We ran r2SCAN, of the electrons alone, at long wavelengths on LiLaCdSb2 (space group P3m1, trigonal) and found that its n is 3.718 and its optical anisotropy Δn is 0.032.

When K3Ba3AsP2 (space group P-62m, hexagonal) is calculated with r2SCAN, of the electrons alone, at long wavelengths, the n is 2.661 and the optical anisotropy Δn is 0.033.

We ran r2SCAN, of the electrons alone, at long wavelengths on rubidium tribromide (RbBr3) (space group I4/mcm, tetragonal) and found that its n is 2.037 and its optical anisotropy Δn is 0.737.

We ran r2SCAN, of the electrons alone, at long wavelengths on rubidium hexafluorotantalate (RbTaF6) (space group R-3, rhombohedral) and found that its n is 1.458 and its optical anisotropy Δn is 0.017.

We ran r2SCAN, of the electrons alone, at long wavelengths on Ba2Bi2O2Se3 (space group C2/m) and found that its n is 2.816 and its optical anisotropy Δn is 1.037.

When strontium arsenate (Sr3(AsO4)2) (space group R-3m, rhombohedral) is calculated with r2SCAN, of the electrons alone, at long wavelengths, the n is 1.776 and the optical anisotropy Δn is 0.017.

When cadmium silicon phosphide (CdSiP2) (space group Pna2_1, orthorhombic) is calculated with r2SCAN, of the electrons alone, at long wavelengths, the n is 3.082 and the optical anisotropy Δn is 0.045. In the lab, CdSiP2 (I-42d) shows a refractive index of 3.16 (at 1067 nm, in the basal plane, quoted index for the OPO signal beam). In the lab, CdSiP2 (chalcopyrite, I-42d) shows a size of the birefringence of 0.05 (single crystal, approximate).

When KHoTi2O6 (space group C2/m) is calculated with r2SCAN, of the electrons alone, at long wavelengths, the n is 2.372 and the optical anisotropy Δn is 0.055.

When K2Na(SCN)3 (space group R3) is calculated with r2SCAN, of the electrons alone, at long wavelengths, the n is 1.584 and the optical anisotropy Δn is 0.150.

We ran r2SCAN, of the electrons alone, at long wavelengths on SrC4O4 (space group I4/mcm) and found that its n is 1.767 and its optical anisotropy Δn is 0.174.

We ran r2SCAN, of the electrons alone, at long wavelengths on CsHfF5 (space group Cmm2) and found that its n is 1.517 and its optical anisotropy Δn is 0.045.

When Te6O11Cl2 (space group P2_1, monoclinic) is calculated with r2SCAN, of the electrons alone, at long wavelengths, the n is 2.106 and the optical anisotropy Δn is 0.184.

We ran r2SCAN, of the electrons alone, at long wavelengths on Ba2NiZrO6 (space group Fm-3m, cubic) and found that its n is 2.890 and its optical anisotropy Δn is 0.000.

When CsAgBr2 (space group Cmcm) is calculated with r2SCAN, of the electrons alone, the n is 1.840 and the optical anisotropy Δn is 0.031.

When BiPSeS3 (space group P-1) is calculated with r2SCAN, of the electrons alone, the n is 2.622 and the optical anisotropy Δn is 0.656.

We ran r2SCAN, of the electrons alone, at long wavelengths on NaCaTi2VSiO10 (space group C2, monoclinic) and found that its n is 2.087 and its optical anisotropy Δn is 0.209.

When MgGeF6 (space group R-3) is calculated with r2SCAN, of the electrons alone, at long wavelengths, the n is 1.414 and the optical anisotropy Δn is 0.003.

We ran r2SCAN, of the electrons alone, at long wavelengths on Cs3AsO4 (space group R3m) and found that its n is 1.664 and its optical anisotropy Δn is 0.018.

We ran r2SCAN, of the electrons alone, at long wavelengths on HoGa3(BO3)4 (space group R32) and found that its n is 1.823 and its optical anisotropy Δn is 0.082.

When BaLaGaO4 (space group I4mm) is calculated with r2SCAN, of the electrons alone, at long wavelengths, the n is 2.111 and the optical anisotropy Δn is 0.055.

We ran r2SCAN, of the electrons alone, at long wavelengths on ZrNbO3(PO4) (space group P-3, trigonal) and found that its n is 1.706 and its optical anisotropy Δn is 0.033.

We ran r2SCAN, of the electrons alone, at long wavelengths on NaBaP (space group P-62m) and found that its n is 2.700 and its optical anisotropy Δn is 0.017.

We ran r2SCAN, of the electrons alone, at long wavelengths on CsAu3Te2 (space group P-3m1) and found that its n is 2.423 and its optical anisotropy Δn is 0.161.

When SrBrCl (space group P4/nmm, tetragonal) is calculated with PBEsol, of the electrons alone, the n is 1.893 and the optical anisotropy Δn is 0.012.

When BiAuO2 (space group P2_1/m, monoclinic) is calculated with r2SCAN, of the electrons alone, at long wavelengths, the n is 2.588 and the optical anisotropy Δn is 0.185.

We ran r2SCAN, of the electrons alone on LiBF4 (space group I41/a) and found that its n is 1.334 and its optical anisotropy Δn is 0.014.

We ran r2SCAN, of the electrons alone, at long wavelengths on Rb2LiScF6 (space group P4/mmm) and found that its n is 1.489 and its optical anisotropy Δn is 0.019.

We ran r2SCAN, of the electrons alone, at long wavelengths on RbVTeO6 (space group P4_1, tetragonal) and found that its n is 2.163 and its optical anisotropy Δn is 0.067.

We ran r2SCAN, of the electrons alone, at long wavelengths on scandium chloride (ScCl3) (space group P6_3/mcm, hexagonal) and found that its n is 1.700 and its optical anisotropy Δn is 0.240.

We ran r2SCAN, of the electrons alone, at long wavelengths on CsBiGe2O6 (space group Pm, monoclinic) and found that its n is 1.837 and its optical anisotropy Δn is 0.209.

When CsVWO6 (space group Ima2, orthorhombic) is calculated with r2SCAN, of the electrons alone, at long wavelengths, the n is 2.215 and the optical anisotropy Δn is 0.235.

When CsNbMoO6 (space group Cc, monoclinic) is calculated with r2SCAN, of the electrons alone, at long wavelengths, the n is 2.151 and the optical anisotropy Δn is 0.102.